{"formula": "CdHg2Te3", "sg": "I-4m2", "case": "(100) surface plane, 6.9 Å slab", "xc": "HSE06", "computed band gap [eV]": 1.59}
{"formula": "Ru6ZnSi5", "sg": "C2/m", "case": "Pb substituting for Si (site 1 of 3), 1 in 10", "xc": "PET-OMAD-S (machine-learned potential)", "substitutional energy [eV]": 3.78}
{"formula": "HfTi4C5", "sg": "I4/m", "xc": "r²SCAN+SOC", "D(E) averaged from about 0.4 eV below to about 0.4 eV above E_F [states/eV per atom]": 0.137}
{"formula": "molybdenum mononitride", "sg": "P3m1", "case": "zinc substitutional on molybdenum (Zn_Mo), 1 out of 18", "xc": "r2SCAN", "substitutional energy [eV]": 0.38}
{"formula": "TaNb3As2P2", "sg": "Cm", "case": "(010) surface plane, 8.4 Å slab", "xc": "PBEsol", "workfunction [eV]": 4.57}
{"formula": "Sc2Ti6As3P", "sg": "Amm2", "xc": "r2SCAN", "D(E) averaged from about 0.4 eV below to about 0.4 eV above E_F [states/eV per atom]": 0.753, "E_mix (ref. ScTi3As2 and ScTi3P2, both I4mm) [meV/atom]": 6.607}
{"formula": "WAl5", "sg": "P6322", "case": "Li substituting for W, 1 in 8", "xc": "r2SCAN", "D(E) averaged from about 0.4 eV below to about 0.4 eV above E_F [states/eV per atom]": 0.229}
{"formula": "Rh2Co", "case": "(0001) film, ≈13-Å-thick layer, film plane {111} in the underlying cubic frame, outermost Rh exchanged for Ag", "xc": "HSE12s", "computed band gap [eV]": 0.00}
{"formula": "CuZnBi", "sg": "Cmcm", "case": "sheet, 2 layers thick", "xc": "HSE06+D3(BJ)", "D(E) averaged from about 0.2 eV below to about 0.2 eV above E_F [states/eV per atom]": 0.211}
{"formula": "K2N2F", "sg": "C2/m", "case": "(010) surface plane, 3.8 Å slab", "xc": "PBEsol", "surface energy σ [J/m2]": 0.26}
{"formula": "B2CS", "sg": "I-42d", "case": "(110) surface plane, 10.2 Å slab", "xc": "HSE06", "surface energy σ [J/m2]": 1.77}
{"formula": "Ca3Pt4Zn7", "sg": "P-1", "case": "Cd substituting for Ca (18-fold site), 1 in 6", "xc": "r2SCAN", "cell length a [angstrom]": 4.326, "unit-cell edge length b [angstrom]": 7.978, "c lattice constant [angstrom]": 8.133, "average bond length at the dopant site (18 nearest neighbors) [angstrom]": 3.303, "relative change in mean atomic volume [%]": -1.672}
{"formula": "Mg2CuGaS4", "sg": "I-42m", "case": "selenium substitutional on sulfur (Se_S), 1 out of 16", "xc": "HSE06", "computed largest eigenvalue gap in the neighborhood of the Fermi level [eV]": 2.920, "computed energy separation between the highest filled and lowest empty states [eV]": 2.920}
{"formula": "Ba2HgAsBi", "sg": "Cmc2_1", "case": "(110) surface plane, 9.2 Å slab", "xc": "r2SCAN", "surface energy σ [J/m2]": 0.58}
{"formula": "In4As3Sb", "sg": "I-42m", "case": "neutral arsenic vacancy (V_As) (site 1 of 2), cell size N_atoms = 32", "xc": "HSE06", "computed largest eigenvalue gap in the neighborhood of the Fermi level [eV]": 0.371, "computed energy separation between the highest filled and lowest empty states [eV]": 0.000}
{"formula": "WMoSe2Te2", "sg": "C2/m", "case": "sheet, 2 layers thick", "xc": "HSE06+D3", "computed band gap [eV]": 1.33}
{"formula": "Hf5In3", "sg": "P4/mmm", "xc": "PBEsol", "D(E) averaged from about 0.2 eV below to about 0.2 eV above E_F [states/eV per atom]": 0.910, "arithmetic mean of the Voigt and Reuss shear moduli [GPa]": 43.26, "Young's modulus (Voigt–Reuss–Hill average) [GPa]": 113.7, "elastic stiffness c11 [GPa]": 193.4, "elastic stiffness c12 [GPa]": 21.01, "elastic stiffness c13 [GPa]": 81.81}
{"formula": "WZ indium phosphide", "case": "gold substitutional on indium (Au_In), 1 out of 18", "measured": "InP (P63mc): band gap = 1.42 eV (nanostructure, 300 K, photoluminescence)", "xc": "r2SCAN", "computed largest eigenvalue gap in the neighborhood of the Fermi level [eV]": 0.786, "computed energy separation between the highest filled and lowest empty states [eV]": 0.000}
{"formula": "La2Zn2In", "sg": "P4/mbm", "case": "neutral antisite lanthanum on the indium sublattice (La_In), cell size N_atoms = 30", "xc": "r2SCAN", "D(E) averaged from about 0.4 eV below to about 0.4 eV above E_F [states/eV per atom]": 0.789}
{"formula": "Mo4As3P", "sg": "Pm", "case": "neutral As interstitial, 32-atom cell, from the pure elements", "xc": "PET-OMat-S (machine-learned potential)", "E_f [eV]": 4.01}
{"formula": "Sr2IrAuIn4", "sg": "Amm2", "case": "neutral antisite indium on the gold sublattice (In_Au), cell size N_atoms = 32", "xc": "PBEsol", "D(E) averaged from about 0.4 eV below to about 0.4 eV above E_F [states/eV per atom]": 0.457}
{"formula": "Yb2FeS4", "sg": "Fd-3m", "case": "neutral Fe vacancy, 28-atom cell", "xc": "r2SCAN", "remark": "4f moments left out", "D(E) averaged from about 0.4 eV below to about 0.4 eV above E_F [states/eV per atom]": 0.239, "near-E_F spin polarization [%]": -97.48, "net spin magnetic moment per cell [μ_B]": 14, "largest single-site spin moment (m_max) [μ_B]": 3.618}
{"formula": "TiTa3V8", "sg": "P3m1", "xc": "r²SCAN+rVV10", "D(E) averaged from about 0.4 eV below to about 0.4 eV above E_F [states/eV per atom]": 1.198}
{"formula": "orthorhombic silicon disulfide", "case": "magnesium substitutional on silicon (Mg_Si), 1 out of 12", "xc": "r2SCAN", "remark": "doubtful: it includes the strain energy of another functional's geometry", "substitutional energy [eV]": 1.91}